Q: What does SevenNet-l3i5 (machine-learned potential) give for FePd (Pm-3m) (remark: not the ground state; without LO-TO splitting)?
A: The ω_max(Γ) is 198 cm^-1.

Task: estimate the LDA result for FeCr2N (P63/mmc, no. 194) (remark: without LO-TO splitting).
Answer: ω_max(Γ) 681 cm^-1

Task: estimate the EAM (force field) result for Co2NiTa (P4/mmm, no. 123) (remark: without LO-TO splitting).
Answer: ω_max(Γ) 288 cm^-1

Q: What does SevenNet-l3i5 (machine-learned potential) give for Al5AgNi2 (Imm2, no. 44) (remark: without LO-TO splitting)?
A: The ω_max(Γ) is 366 cm^-1.

Task: estimate the GGA-PBEsol result for SrAl2S4 (I422) (remark: without LO-TO splitting).
Answer: ω_max(Γ) 506 cm^-1

Task: estimate the EAM (force field) result for Ni3Co3Fe (P63/m, no. 176) (remark: without LO-TO splitting).
Answer: ω_max(Γ) 310 cm^-1

Q: What does GGA-PBEsol give for PtCaP6 (C2/m, no. 12) (remark: without LO-TO splitting)?
A: The ω_max(Γ) is 484 cm^-1.

Q: What does GGA-PBEsol give for Na5HCl4 (I4/mmm, no. 139) (remark: without LO-TO splitting)?
A: The ω_max(Γ) is 716 cm^-1.

Q: What does SevenNet-l3i5 (machine-learned potential) give for Zr6RuIn2 (P-62m) (remark: without LO-TO splitting)?
A: The ω_max(Γ) is 167 cm^-1.

Task: estimate the PET-OMAD-S (machine-learned potential) result for In5BAlN7 (R3m) (remark: without LO-TO splitting).
Answer: ω_max(Γ) 633 cm^-1

Q: What does GGA-PBEsol give for ordered IrIn0.2Al0.8 (P4/mmm, no. 123) (remark: without LO-TO splitting)?
A: The ω_max(Γ) is 438 cm^-1.

Q: What does MACE-MPA-0 (machine-learned potential) give for RuNiLaGe2 (I-4m2, no. 119) (remark: without LO-TO splitting)?
A: The ω_max(Γ) is 224 cm^-1.

Task: estimate the PET-OMat-S (machine-learned potential) result for wurtzite CdO (P63mc) (-2% uniaxial strain along [11-20]) (remark: without LO-TO splitting).
Answer: ω_max(Γ) 432 cm^-1
Experimentally, unstrained CdO (rocksalt, Fm-3m) has a highest zone-centre phonon of 262 cm⁻¹ (infrared measurements).

Task: estimate the r²SCAN result for CoGdGe3 (Pmn21, no. 31) (remark: without LO-TO splitting).
Answer: ω_max(Γ) 324 cm^-1

Q: What does PET-OMAD-S (machine-learned potential) give for InNa2BS4 (I-4, no. 82) (remark: without LO-TO splitting)?
A: The ω_max(Γ) is 625 cm^-1.

Q: What does PET-OMAD-S (machine-learned potential) give for Al6N5P (R3, no. 146) (remark: without LO-TO splitting)?
A: The ω_max(Γ) is 700 cm^-1.

Task: estimate the PET-MAD-S 1.6 (machine-learned potential) result for Pb2GeF8 (C2/m, no. 12) (remark: without LO-TO splitting).
Answer: ω_max(Γ) 641 cm^-1

Task: estimate the GGA-PBEsol result for VNb2TaN4 (Pmm2, no. 25) (under 9 GPa pressure) (remark: without LO-TO splitting).
Answer: ω_max(Γ) 687 cm^-1

Task: estimate the PET-OMAD-S (machine-learned potential) result for MoZr2C2 (P-6m2, no. 187) (remark: without LO-TO splitting).
Answer: ω_max(Γ) 587 cm^-1

Task: estimate the MACE-MPA-0+D3(BJ) (machine-learned potential) result for ScKC2O6 (R-3, no. 148) (remark: without LO-TO splitting).
Answer: ω_max(Γ) 1403 cm^-1

Task: estimate the rVV10 result for C10H8N2O2Se (P-1, no. 2) (remark: without LO-TO splitting).
Answer: ω_max(Γ) 3125 cm^-1

Task: estimate the GGA-PBEsol result for ZnRu2CrN (P4/mmm, no. 123) (remark: without LO-TO splitting).
Answer: ω_max(Γ) 536 cm^-1

Task: estimate the PET-OMat-S (machine-learned potential) result for Fe2NbBa3S9 (P-3m1, no. 164) (remark: without LO-TO splitting).
Answer: ω_max(Γ) 378 cm^-1

Task: estimate the PET-OMat-S (machine-learned potential) result for Ni2Cu2Sn3 (Amm2) (remark: without LO-TO splitting).
Answer: ω_max(Γ) 215 cm^-1